DFT results

BaMgCdSb2 (space group F222); HSE06 hybrid DFT; maximum zone-centre vibrational frequency of the computational cell 237.4 1/cm; formation energy referenced to the I4/mmm phases of BaMg2Sb2 and BaCd2Sb2 -10.51 meV atom⁻¹
Hf3N4 (space group Fd-3m); r2SCAN meta-GGA; mean atomic volume 13.1 Å^3/atom [measured: Hf3N4 (I-43d): volume 10.75 Å³/atom (diffraction)]
CeCuGe (space group P63/mmc), biaxial ε∥ = -0.8%, (0001) plane; AM05; net spin moment 0.31 μB per atom [measured: unstrained CeCuGe (P63/mmc): saturation moment per atom 0.4 μB (powder, 4.2 K, magnetization to 35 T extrapolated to zero field)]
Zr2GeC (space group R-3m); PET-MAD-S 1.6 (machine-learned potential); K0 150 GPa
AsSBr (space group P63mc); PET-OMat-S+D3(BJ) (machine-learned potential); Voigt–Reuss–Hill shear modulus 14.62 GPa; Young's modulus (Voigt–Reuss–Hill average) 37.20 GPa; single-crystal elastic constant C11 68.51 GPa; single-crystal elastic constant C12 30.50 GPa; single-crystal elastic constant C13 9.76 GPa; single-crystal elastic constant C33 32.92 GPa
NbMo4Si (space group Amm2); PET-OMat-S (machine-learned potential); K0 217 GPa
InGa5ScP7 (space group R3m); GW (G₀W₀@r²SCAN); calculated lowest direct band-gap energy E_dir 2.168 eV
MoNi (space group Pmma); r2SCAN meta-GGA; lattice constant a 4.251 angstrom; b lattice parameter 2.604 angstrom; unit-cell parameter c 4.652 angstrom; ρ 9.971 g cm⁻³; mean NN distance 2.581 angstrom; minimum first-shell distance around Ni 2.570 angstrom
V2B (space group I4/mcm); r2SCAN meta-GGA; DOS within ~0.4 eV of EF 0.557 states/eV per atom; maximum zone-centre vibrational frequency of the computational cell 633.4 1/cm
CaClI (space group C2/m), at p = 0.5 GPa; rVV10; mean atomic volume 33.2 Å^3/atom
Zr2CuAs4 (space group P-4m2), biaxial ε∥ = +1.5%, (001) plane; DFT (PBEsol); mean atomic volume 18.1 Å^3/atom
ZrTiCSe (space group P-6m2); WC (remark: doubtful: it includes the strain energy of another functional's geometry); formation energy -1.23 eV/atom
ZrCo4Sn (space group F-43m); DFT (PBEsol); mean atomic volume 13.1 Å^3/atom
La2YMg (space group Pmmm); DFT (PBEsol); formation energy 0.01 eV/atom
SrZn2Ge2 (space group P-3m1); WC; formation energy -0.20 eV/atom
La4Sc (space group I4/m); r²SCAN+SOC; DOS within ~0.2 eV of EF 1.486 states/eV per atom